Calculated properties

| Formula | Space group | Case | Functional | Remark | Electron effective mass m* [m₀] | experiment |
|---|---|---|---|---|---|---|
| trigonal ordered W0.5Mo0.5Se0.25Te1.75 | P3m1 | - | optB88-vdW | - | 0.53 | - |
| monoclinic Ag2PbO2 | C2/c | [100] axis strained uniaxially by -3% | DFT-PBE | - | 0.56 | - |
| ordered W0.5Mo0.5Se2 | - | ultrathin sheet, biaxially strained in plane by +1% | WC | - | 0.42 | - |
| LaLuO3 | P3m1 | - | DFT-r2SCAN | doubtful | 1.23 | - |
| orthorhombic Ga2AlN3 | Imm2 | [010] axis strained uniaxially by +1% | DFT-PBEsol | - | 0.21 | - |
| tetragonal ordered PbZr0.5Ti0.5O3 | P4/mmm | external pressure of 4.5 GPa | DFT-PBE | doubtful | 0.73 | - |
| CsPbBr3 | Pm-3m | on the lattice of CsHgBr3 | LAK | - | 0.19 | - |
| rhombohedral Li2ZrWO6 | R3 | -3% biaxial strain parallel to (0001) | DFT-PBE | doubtful | 1.72 | - |
| Ga2BN3 | R3 | - | r2SCAN+D3(BJ) | - | 0.33 | - |
| hexagonal ordered MoS0.5Se1.5 | P-6m2 | +1.5% (0001) biaxial strain, out-of-plane dimension fixed | MS2 | doubtful | 0.69 | - |
| SnSiGe2O8 | P2/m | +1.12% shear strain between [001] and [010] | DFT (LDA) | - | 0.28 | - |
| Bi2S3 | Pnma | +1% uniaxial strain along [010] | DFT (LDA) | - | 0.40 | Bi2S3 (Pnma): electron mass = 0.76 m_e (polycrystal, 3.4e+19 carriers per cm³, 295 K) |
| cubic RbAlO2 | Fd-3m | +0.8% biaxial strain parallel to (111) | DFT-PBEsol | - | 0.38 | - |
| rhombohedral CdSnO3 | R32 | -0.8% biaxial strain parallel to (11-20) | DFT-PBEsol | - | 0.15 | - |
| cubic perovskite BaZrO3 | - | in the unit cell of SrZrO3 | DFT-PBE | - | 0.48 | - |
| rhombohedral MgInAlO4 | R3m | - | DFT-PBEsol | - | 0.29 | - |